Computed values

Compound	Space group	System	measured	Theory	Remark	Result
TiO2(B)	C2/m	-	TiO2 (P42/mnm): volume = 10.39 Å³/atom (300 K, diffraction)	r2SCAN	-	volume 12.0 Å³ per atom
Co5Pd2	Immm, #71	magnetic moments reversed on every other (110) plane	-	r2SCAN	-	calculated band gap 0.00 eV
Zr2Au2Al3Ga	Fmmm, #69	-	-	r2SCAN	-	calculated band gap 0.00 eV
NbIrSi	F-43m	-	-	PBEsol	doubtful	mean electronic relative permittivity 21.41; long-wavelength refractive index (mean over directions) 4.627
Ru6Cd5P	Immm	at 5 GPa	-	r2SCAN	-	lattice constant a 4.363 Å; lattice constant b 6.558 Å; lattice constant c 13.02 Å; density 10.69 g/cm³; mean distance to the nearest neighbour 2.530 Å; shortest distance from Cd to its first shell of neighbours 2.643 Å
MgFe2O3	Immm	on the lattice of MgCu2O3	-	HSE06	-	net moment 1.33 μB per atom
K2Li2HfS4	C2/m, #12	-	-	r2SCAN	-	bulk modulus 41 GPa
LiCaFeO3	C2, #5	-	-	PET-OMat-S (machine-learned potential)	-	shear modulus (Hill average) 54.73 GPa; Young's modulus (Hill average) 139.1 GPa; highest zone-centre vibration of the computed cell 541.6 cm⁻¹; Poisson's ratio (Hill average) 0.271; longitudinal speed of sound in a polycrystal 6.903 km/s; transverse speed of sound in a polycrystal 3.869 km/s